According to r2SCAN, Y5ZnSe4 (I4/m) has a ρ of 5.64 g/cm^3, an energy relative to the most stable decomposition products of 0 meV atom⁻¹, an E_coh per atom of 4.95 eV per atom and a density of states at the Fermi level of 0.30 per eV per atom.

At the G0W0@r²SCAN level, CsMg5ZnAl5Te14 (P1) (start: r²SCAN) shows a lowest direct r2SCAN+G0W0 bandgap of 3.59 eV and an energy of the minimum direct gap above Eg in r²SCAN-based G₀W₀ of 0.00 eV.

According to r2SCAN, Mo5Ir3 (Amm2) has a ρ of 14.62 g/cm^3, an energy relative to the most stable decomposition products of 137 meV atom⁻¹, an E_coh per atom of 6.29 eV per atom and a density of states at the Fermi level of 0.95 per eV per atom.

According to HSE06, alpha-bismuth niobate has a magnetic moment of 0.00 μB/atom.

According to r2SCAN, Sr3LaTiNb3O12(02-21) surface (R-3m) has a γ_surf of 1.29 J/m2.

According to r2SCAN, Mg2AlB4O(01-18) surface (R-3m) has a γ_surf of 1.82 J/m2.

At the PBEsol level, Li2PdO2 (Immm) shows a K0 of 99 GPa.

According to r2SCAN, ZnBe3Se4 (P-43m) has a K0 of 76 GPa.

According to r2SCAN, TiMo3N4 (Fmm2) has a ρ of 8.21 g/cm^3, an E_coh per atom of 5.95 eV per atom and a density of states at the Fermi level of 0.331 per eV per atom.

According to r2SCAN, silver niobium oxide (R3c) has an εs of 49.1. Measurements on AgNbO3 (Pbcm) find a static permittivity of 120 (powder, dielectric measurement at 1 MHz).

At the PBEsol level, hafnium phosphide (P-6m2) shows a K0 of 147 GPa.

According to r2SCAN, CaB2C4 (Ama2) has a ρ of 2.30 g/cm^3 and an E_coh per atom of 6.74 eV per atom.

At the r²SCAN+D4 level, Nb2S3I4 (C2) shows a volume of 37.3 Å^3/atom.

According to r²SCAN+U, Cs2CoReO6 (P1) has a volume of 21.5 Å^3/atom.

According to r²SCAN+rVV10, Hg2GeSe4(010) surface (Pc) has an ionization energy of 5.79 eV.

According to r2SCAN, LiAuSn (P63/mmc) has a K0 of 70 GPa.